Simulation summary

crystal & space group & measured & theory & volume [Å³/atom] \\
\hline
LaMnF7 & P21/c & - & r²SCAN+U & 14.7 \\
Na4O12Ti5 & C2/m, monoclinic & Na4O12Ti5 (P3): volume 11.15 Å³/atom (295 K, diffraction) & r²SCAN & 11.6 \\
Al2CuZr6 & P-62m, hexagonal & - & r²SCAN & 20.6 \\
Ag2F6Zr & C2/c, monoclinic & - & r²SCAN & 13.1 \\
Bi3Mg4 & I-43d, cubic & - & r²SCAN+rVV10 & 25.6 \\
As2O2TiY2Zn & P-4m2, tetragonal & - & r²SCAN & 17.2 \\
Ca3Ni7Sn2 & R-3m & - & r²SCAN & 16.5 \\
SrCl2·H2O & Pnma & - & r²SCAN & 16.7 \\
RbS4Sb2 & P-1, triclinic & - & r²SCAN+rVV10 & 26.9 \\
ClCsF3Sb & I-42m, tetragonal & volume 23.90 Å³/atom (diffraction) & r²SCAN & 23.9 \\
MnCoRuAl & F-43m & - & r²SCAN & 12.6 \\
CuPd3Zn6 & P21/m, monoclinic & - & r²SCAN & 13.7 \\